DFT results

At the HSEsol level, CdZnS2 (space group P3m1) (-4.5% biaxial strain in the (0001) plane) shows a calculated direct band gap of 1.980 eV. At the DFT-PBE level, InGaAl2Sb4 (space group P-4m2) (+2% uniaxial strain along [110]) shows a calculated direct band gap of 0.187 eV. At the HSE06@PBE level, defect chalcopyrite ZnGa<sub>2</sub>S<sub>4</sub> shows a calculated direct band gap of 3.473 eV. According to HSEsol, ordered SnS<sub>0.25</sub>Se<sub>0.75</sub> (space group Pm) (-1% uniaxial deformation along [001]) has a calculated direct band gap of 1.202 eV. Measurements on unstrained SnS0.25Se0.75 (alloy, Pnma) find a band gap of 0.99 eV (77 K). At the GLLB-SC level, In2GaP3 (space group P3m1) shows a calculated direct band gap of 1.317 eV. According to SCAN, rutile SnO<sub>2</sub> (space group P4<sub>2</sub>/mnm) has a calculated direct band gap of 1.614 eV. In experiments on SnO2 (P42/mnm), the band gap is 3.7 eV (n-type). According to WC, InGaAl2N4 (space group P3m1) (+2% biaxial strain in the (0001) plane, other dimensions held) has a calculated direct band gap of 1.169 eV. According to revPBE, an atomically thin sheet of ordered In<sub>0.5</sub>Ga<sub>0.5</sub>Te has a calculated direct band gap of 1.216 eV. According to DFT-PBE, tetragonal HfO<sub>2</sub> (10 GPa) has a calculated direct band gap of 4.781 eV. Experimentally, HfO2 (monoclinic, P21/c) at ambient pressure has a smallest direct gap of 5.61 eV (powder, 300 K, diffuse reflectance). At the GW (G₀W₀@PBE) level, NaNbO<sub>3</sub> (space group Amm2) shows a calculated direct band gap of 4.371 eV. Experimentally, NaNbO3 (Pbcm) has a smallest direct gap of 4.45 eV (295 K, spectroscopic ellipsometry). At the DFT-r2SCAN level, beta-PbF<sub>2</sub> shows a calculated direct band gap of 5.073 eV. Experimentally, PbF2 (Fm-3m) has a band gap of 5.0 eV (cubic). According to DFT-PBEsol, K<sub>2</sub>TaSbO<sub>6</sub> (space group Fm-3m) (remark: doubtful) has a calculated direct band gap of 2.588 eV.